First-principles data

monoclinic HfO2 (P21/c)
functional: DFT-PBEsol
remark: without LO-TO splitting
maximum zone-center phonon frequency (no LO-TO splitting): 768 1/cm
lab value: highest zone-centre phonon = 773 cm⁻¹ (Raman scattering)

rock-salt ZrC (Fm-3m), -1.5% biaxial strain in the (001) plane
functional: PET-OMAD-S (machine-learned potential)
remark: without LO-TO splitting
maximum zone-center phonon frequency (no LO-TO splitting): 451 1/cm
lab value: unstrained ZrC (Fm-3m): zone-centre TO phonon = 13 THz, or 434 cm⁻¹ (zone-centre optical mode, TO and LO not distinguished)

Ag1 Cd1 (No. 221), at 6 GPa
functional: DFT-PBEsol
remark: without LO-TO splitting
maximum zone-center phonon frequency (no LO-TO splitting): 158 1/cm

ZrN (Fm-3m), on the lattice of TiN
functional: DFT-PBEsol
remark: without LO-TO splitting
maximum zone-center phonon frequency (no LO-TO splitting): 740 1/cm

Al1 In1 Se2 (No. 140)
functional: PET-OMAD-S (machine-learned potential)
remark: without LO-TO splitting
maximum zone-center phonon frequency (no LO-TO splitting): 234 1/cm

C2 Si1 Zr1 (No. 160), at 10 GPa
functional: DFT-PBEsol
remark: without LO-TO splitting
maximum zone-center phonon frequency (no LO-TO splitting): 815 1/cm

rock-salt tantalum(IV) carbide, -0.8% biaxial strain in the (001) plane
functional: DFT (r2SCAN)
remark: without LO-TO splitting
maximum zone-center phonon frequency (no LO-TO splitting): 569 1/cm

B2 N1 P1 (No. 156), at 1.5 GPa
functional: DFT-PBEsol
remark: without LO-TO splitting
maximum zone-center phonon frequency (no LO-TO splitting): 968 1/cm

MgO (Fm-3m), at 6 GPa
functional: DFT-PBEsol
remark: without LO-TO splitting
maximum zone-center phonon frequency (no LO-TO splitting): 425 1/cm
lab value: MgO (rocksalt, Fm-3m) at ambient pressure: highest zone-centre phonon = 401 cm⁻¹ (powder, IR absorption)

beta-trilithium antimonide, -0.8% biaxial strain in the (001) plane
functional: DFT-PBEsol
remark: without LO-TO splitting
maximum zone-center phonon frequency (no LO-TO splitting): 347 1/cm

CaCAs2 (R-3m)
functional: DFT-PBEsol
remark: without LO-TO splitting
maximum zone-center phonon frequency (no LO-TO splitting): 1104 1/cm

zinc monoxide (ZnO) (No. 216), at 6 GPa
functional: DFT-PBE
remark: without LO-TO splitting
maximum zone-center phonon frequency (no LO-TO splitting): 394 1/cm
lab value: ZnO (P63mc): highest zone-centre phonon = 552 cm⁻¹ (the silent B1 mode, at 10 K, by inelastic neutron scattering, on a single crystal)

N1 Sb1 Zn3 (No. 221)
functional: PET-OMAD-S (machine-learned potential)
remark: without LO-TO splitting
maximum zone-center phonon frequency (no LO-TO splitting): 345 1/cm

hexagonal tantalum diboride
functional: MACE-MPA-0 (machine-learned potential)
remark: without LO-TO splitting
maximum zone-center phonon frequency (no LO-TO splitting): 740 1/cm

Cu1 Li1 O2 (No. 12)
functional: DFT-PBEsol
remark: without LO-TO splitting
maximum zone-center phonon frequency (no LO-TO splitting): 652 1/cm

Cu1 Ir1 (No. 123)
functional: MACE-MPA-0 (machine-learned potential)
remark: without LO-TO splitting
maximum zone-center phonon frequency (no LO-TO splitting): 209 1/cm

cubic gallium monophosphide, -2.25% biaxial strain in the (001) plane
functional: DFT-PBEsol
remark: without LO-TO splitting
maximum zone-center phonon frequency (no LO-TO splitting): 369 1/cm
lab value: unstrained GaP (zincblende, F-43m): highest zone-centre phonon = 365 cm⁻¹ (quoted experimental phonon frequency)

rock-salt rubidium iodide (No. 225)
functional: DFT-PBEsol
remark: without LO-TO splitting
maximum zone-center phonon frequency (no LO-TO splitting): 74 1/cm
lab value: RbI (Fm-3m): highest zone-centre phonon = 76 cm⁻¹ (film, far-infrared transmission)

CsCl-type RuGa
functional: DFT (r2SCAN)
remark: without LO-TO splitting
maximum zone-center phonon frequency (no LO-TO splitting): 221 1/cm

L12 PdCu3
functional: PET-OMAD-S (machine-learned potential)
remark: without LO-TO splitting
maximum zone-center phonon frequency (no LO-TO splitting): 244 1/cm

B2 La1 Mo2 (No. 139)
functional: PET-OMat-S (machine-learned potential)
remark: without LO-TO splitting
maximum zone-center phonon frequency (no LO-TO splitting): 469 1/cm

TiNbN2 (P-6m2)
functional: MACE-MPA-0 (machine-learned potential)
remark: without LO-TO splitting
maximum zone-center phonon frequency (no LO-TO splitting): 559 1/cm

nickeline (nickel monoarsenide), at 4 GPa
functional: PET-OMAD-S (machine-learned potential)
remark: without LO-TO splitting
maximum zone-center phonon frequency (no LO-TO splitting): 314 1/cm

cubic perovskite ScRh3B
functional: PET-OMAD-S (machine-learned potential)
remark: without LO-TO splitting
maximum zone-center phonon frequency (no LO-TO splitting): 588 1/cm

fluorite-type cobalt disilicide, -1% uniaxial strain along [110]
functional: PET-MAD-S 1.6 (machine-learned potential)
remark: without LO-TO splitting
maximum zone-center phonon frequency (no LO-TO splitting): 318 1/cm

fluorite-type AuGa2
functional: DFT-PBEsol
remark: without LO-TO splitting
maximum zone-center phonon frequency (no LO-TO splitting): 150 1/cm

B2 RuTi
functional: PET-OMAD-S (machine-learned potential)
remark: without LO-TO splitting
maximum zone-center phonon frequency (no LO-TO splitting): 215 1/cm

Sr2NCl (R-3m)
functional: DFT-PBEsol
remark: without LO-TO splitting
maximum zone-center phonon frequency (no LO-TO splitting): 388 1/cm

HfSnSe4 (I-4)
functional: DFT-PBEsol
remark: without LO-TO splitting
maximum zone-center phonon frequency (no LO-TO splitting): 236 1/cm

NaCl-type strontium monosulfide
functional: DFT-PBEsol
remark: without LO-TO splitting
maximum zone-center phonon frequency (no LO-TO splitting): 186 1/cm
lab value: zone-centre TO phonon = 185 cm⁻¹

C1 N2 Nb1 Ta2 (No. 187)
functional: PET-OMat-S (machine-learned potential)
remark: without LO-TO splitting
maximum zone-center phonon frequency (no LO-TO splitting): 656 1/cm

D022 titanium trialuminide
functional: PET-OMAD-S (machine-learned potential)
remark: without LO-TO splitting
maximum zone-center phonon frequency (no LO-TO splitting): 334 1/cm